formula	symmetry	case	functional	result	measured
EuHF	Pnma	-	r²SCAN	max. atomic moment 6.70 μ_B; saturation magnetisation μ_0M_s 1.84 T; energy change from FM to the most stable non-FM ordering 6 meV per magnetic atom	-
sodium barium bismuth oxide (NaBa3BiO6)	R-3c	-	r2SCANh	theoretical direct band gap 3.60 eV; theoretical Eg^SOC 3.47 eV; crystallographic density Dx 6.51 g/cm3; signed distance to the hull of all other phases (positive above) -109 meV/atom	-
potassium lithium iron oxide (KLi2FeO3)	Cmcm	-	r²SCAN	max. atomic moment 3.51 μ_B; saturation magnetisation μ_0M_s 0.00 T; energy change from FM to the most stable non-FM ordering -224 meV per magnetic atom	-
gadolinium titanium niobium nitride (GdTiNbN4)	I2_12_12_1	-	r²SCAN	average volume per atom 13 Å³ per atom	-
lithium manganese gallium oxide (Li3Mn2Ga3O8)	Pm	-	r2SCAN+U	average volume per atom 11 Å³ per atom	-
TaMnBe intermetallic	Imma	-	r²SCAN	ΔEf -0.1 eV atom⁻¹	-
silver bismuth sulfide (AgBiS2)	R-3m	-	r2SCAN+rVV10	ΔEf -0.3 eV atom⁻¹	AgBiS2 (phase not stated): formation enthalpy = -118.6 kJ/mol (298 K, EMF)
BaP2Si	C2/c	-	HSE06	theoretical direct band gap 1.92 eV	-
Li2Fe3O5	P1	-	r2SCAN+U	average volume per atom 9 Å³ per atom	-
F5IRbRu	P2_1/m	-	r2SCAN+rVV10	crystallographic density Dx 4.76 g/cm3; signed distance to the hull of all other phases (positive above) 32 meV/atom; cohesive energy of the solid 3.76 eV atom⁻¹	-
lead mercury oxide (PbHgO)	P4/nmm	-	r2SCAN+rVV10	ΔEf -0.8 eV atom⁻¹	-
Gd2Ti2O7	Fd-3m	-	r²SCAN	net spin moment 0.0 μ_B/atom	-
Ta3IrB6	P21/m	no spin	PBE	ΔEf -0.5 eV atom⁻¹	-
LaFe2Ni3 intermetallic	Cmmm	-	r²SCAN	ΔEf -0.1 eV atom⁻¹	-
PbFeO3	P4mm	-	r2SCAN+U	average volume per atom 13 Å³ per atom	-
silver sulfide (Ag2S)	Cmcm	-	HSE06	theoretical band gap 1.8 eV	Ag2S (P21/c): band gap = 1.0 eV (300 K)
Na2OsIr3B4	C2	no spin	r²SCAN	average volume per atom 14 Å³ per atom	-
LiAl(CN2)2	C2/m	-	HSE06	ΔEf -0.5 eV atom⁻¹	-
EuAcO2Se	P3m1	-	r²SCAN	theoretical band gap 0.0 eV	-
sodium lithium arsenide (Na2LiAs)	P6_3/mmc	-	PBE	average volume per atom 22 Å³ per atom	-
CoHfF6	P-1	double counting: following, kelvin: 600	PBEsol+DMFT at 600 K, paramagnetic	paramagnetic bandgap Eg calculated with DMFT 5.5 eV; DMFT long-time local moment along one axis in the paramagnetic state, maximum over sites 2.9 μ_B; maximum DMFT instantaneous local moment √⟨m_z²⟩ 2.94 μ_B	-
gold chromium sulfide (AuCrS2)	R-3m	-	r²SCAN	average volume per atom 19 Å³ per atom	AuCrS2 (R3m): volume = 18.78 Å³/atom (diffraction)
bismuth manganese oxide (Bi2Mn3O9)	P2/m	-	a Pourbaix diagram (r2SCAN+U, with tabulated energies of ions and oxides)	peak proportion of atoms other than oxygen and hydrogen passing into solution or the gas phase in the 0.6 to 1.5 V window at pH 14 60 %; Pilling–Bedworth ratio for the O-containing solids formed at the material's least stable point from 0.6 to 1.5 V at pH 14 0.4; maximum Pourbaix decomposition energy at pH 14 from 0.6 to 1.5 V 0.24 eV atom⁻¹	-
Na2PtH4	I4/mmm	-	r²SCAN	crystallographic density Dx 4.50 g/cm3; signed distance to the hull of all other phases (positive above) -33 meV/atom	-
lithium beryllium hydride (LiBe3H7)	C2	-	r²SCAN	crystallographic density Dx 0.75 g/cm3; signed distance to the hull of all other phases (positive above) 53 meV/atom; cohesive energy of the solid 2.79 eV atom⁻¹	-
cesium gold telluride (CsAuTe)	Pnma	-	an optimally tuned hybrid (PBE-based, with a spin-orbit correction)	offset of the lowest direct gap above the band gap, calculated with the optimally tuned hybrid 0.00 eV	-
strontium copper phosphide (Sr2Cu6P5)	I4/mmm	-	PBE	ΔEf -0.5 eV atom⁻¹	-
copper chloride (CuCl2)	C2/c	-	r2SCAN+rVV10	theoretical direct band gap 0.85 eV	-
double perovskite Ca2CrMoO6	-	-	r2SCAN+U	max. atomic moment 2.34 μ_B; saturation magnetisation μ_0M_s 0.00 T; energy change from FM to the most stable non-FM ordering -31 meV per magnetic atom	-
Ta4Co4Si7	I4/mmm	-	r²SCAN	crystallographic density Dx 10.04 g/cm3; signed distance to the hull of all other phases (positive above) -4 meV/atom; cohesive energy of the solid 6.14 eV atom⁻¹; DOS(EF) 0.48 per eV per atom	-
KCdCl3	R-3	-	HSE06	theoretical band gap 5.3 eV	-
sodium manganese nickel phosphide (Na3Mn2NiP3)	Pmmn	-	r²SCAN	crystallographic density Dx 3.52 g/cm3; signed distance to the hull of all other phases (positive above) 41 meV/atom; cohesive energy of the solid 3.34 eV atom⁻¹; DOS(EF) 0.28 per eV per atom	-